DFT results

At the DFT-r2SCAN level, the (1 0 1) face of tetrataenite (NiFe) (d_slab = 12.3 Å) shows a net spin moment of 1.8 μB per atom.
In experiments on W0.5Mo0.5Se2 (monolayer, P63/mmc), the optical gap is 1.57 eV (monolayer, 300 K, photoluminescence). At the r2SCAN+rVV10 level, ordered W₀.₅Mo₀.₅Se₂ (P-6m2, #187) shows a calculated largest gap near EF of 0.990 eV and a calculated HOMO-LUMO gap of 0.990 eV.
At the PET-MAD-S 1.6 (machine-learned potential) level, Ge_Al (site 2 of 2) in D022 niobium trialuminide (I4/mmm, #139) (1 of 27 replaced) shows an energy of substitution of 0.4 eV.
According to DFT-PBEsol, Si substituting for B in Al5BN6 (R3) (1 in 4) has an energy of substitution of 1.3 eV.